DFT results

| crystal | space group | case | lab value | method | remark | result |
|---|---|---|---|---|---|---|
| cubic CsKS | F-43m, no. 216 | - | - | MACE-MPA-0+D3(BJ) (machine-learned potential) | - | VRH shear modulus G 5.59 GPa; Hill Young's modulus EH 15.25 GPa; C11 32.87 GPa; C12 11.42 GPa; C44 3.51 GPa; Poisson's ratio νH in the Hill approximation 0.363 |
| orthorhombic NiPdV₄ | Cmmm, no. 65 | - | - | r2SCAN+rVV10 | - | average volume per atom 12.8 A^3/atom |
| rhombohedral Br₆MoNa₂ | R-3, no. 148 | - | - | r2SCAN+rVV10 | - | electronic density of states near the Fermi level (within about 0.2 eV) 0.344 states/eV per atom; spin polarization near the Fermi level 100 %; largest atomic spin magnetic moment 1.676 μ_B |
| Sn3GeSe4 | Pm | -2.25% uniaxial strain along [010], other dimensions held | - | DFT (LDA) | - | calculated band gap Eg 0.29 eV |
| rhombohedral Bi₂PbS₄ | R-3m, no. 166 | - | - | r2SCAN+rVV10+SOC | - | direction-averaged hole mass mh (harmonic mean) 0.378 m0 |
| monoclinic Cu₂FrRbTe₂ | C2/m, no. 12 | - | - | r2SCAN+rVV10 | - | average volume per atom 32.0 A^3/atom |
| monoclinic ordered Ba₀.₅Ca₀.₅N₂ | C2, no. 5 | (001) in-plane biaxial strain of -3% | - | DFT-PBEsol | - | calculated band gap Eg 0.00 eV |
| tetragonal GeNbNi | P4/nmm, no. 129 | - | - | WC | doubtful: it includes the strain energy of another functional's geometry | formation energy -0.51 eV atom⁻¹ |
| trigonal CdSe₂Te₄Zn₅ | P3m1, no. 156 | - | - | DFT-PBEsol | - | average electron effective mass 0.09 m0 |
| orthorhombic AgTeTl | Pnma, no. 62 | - | - | DFT (LDA) | - | calculated lowest direct bandgap 0.576 eV |
| orthorhombic CuInSn | Ima2, no. 46 | - | - | DFT (r2SCAN) | without LO-TO splitting | ω_max(Γ) 152 1/cm |
| tetragonal Al₃PSb₂ | I-4m2, no. 119 | (110) in-plane biaxial strain of -0.5% | - | TASK | - | calculated lowest direct bandgap 1.804 eV |
| Ca3GeO | Imma | +2.25% biaxial strain in the (001) plane | unstrained Ca3GeO (Pm-3m): volume 21.14 Å³/atom (diffraction) | r2SCAN+D3(BJ) | - | average volume per atom 21.2 A^3/atom |
| BaSrICl3 | R3m | - | - | DFT-PBEsol | - | θD^el 169.1 K |
| tetragonal ordered Sn₀.₅Ge₀.₅O | P4/nmm, no. 129 | under uniaxial strain of +2% in the [100] direction | - | hybrid DFT (HSE06) | - | calculated lowest direct bandgap 2.665 eV |
| chalcopyrite silver gallium telluride | - | under uniaxial strain of -2.25% in the [110] direction | - | DFT (r2SCAN) | - | strain-induced change in total energy 2.480 meV/atom; uniaxial tensile stress (negative in compression) -1.151 GPa |
| tetragonal Ag₂Pd₃Zn | P4/mmm, no. 123 | - | - | DFT (r2SCAN) | - | lowest q = 0 optical phonon frequency ν_opt (minus sign if imaginary) 76.02 1/cm |
| AgZn2Al | I-4m2 | - | - | DFT (r2SCAN) | - | electronic density of states near the Fermi level (within about 0.2 eV) 0.294 states/eV per atom; avg. Fermi velocity vF 12.05 10⁵ m/s; ħω_p (directional average) 9.071 eV; in-plane Drude plasma frequency 9.425 eV; Drude ħω_p (c-axis component) 8.316 eV; bulk resistivity × MFP, directional mean 7.911 10⁻¹⁶ Ω m² |
| trigonal HgSSeZn | P3m1, no. 156 | (0001) in-plane biaxial strain of +3% | - | AM05 | - | average volume per atom 25.0 A^3/atom |
| tetragonal H₄PtSr₂ | I4/mmm, no. 139 | - | - | N12-SX | without LO-TO splitting | ω_max(Γ) 2088 1/cm |
| Y6Sb3AsSe2 | C2 | - | - | revTPSS | doubtful: it includes the strain energy of another functional's geometry | alloy formation enthalpy from the Immm parent compounds Y₃Sb₂Se and Y₃As₂Se 9.145 meV/atom |
| rhombohedral Cd₂Mg₃S₂Te₃ | R3m, no. 160 | (0001) in-plane biaxial strain of +1% | - | rSCAN | - | strain-induced change in total energy 1.314 meV/atom; mean in-plane normal stress in the tension-positive convention 0.790 GPa |
| Pb3CdSe4 | C2/m | -2.25% biaxial strain in the (010) plane, other dimensions held | - | DFT (r2SCAN) | doubtful | average high-frequency dielectric constant 15.45; n∞ (orientational average) 3.931 |
| tetragonal Ir₂RuW | I4/mmm, no. 139 | - | - | DFT-PBEsol | - | electronic density of states near the Fermi level (within about 0.2 eV) 0.678 states/eV per atom; avg. Fermi velocity vF 4.684 10⁵ m/s; VRH shear modulus G 225.5 GPa; Hill Young's modulus EH 562.2 GPa; C11 585.6 GPa; C12 277.3 GPa |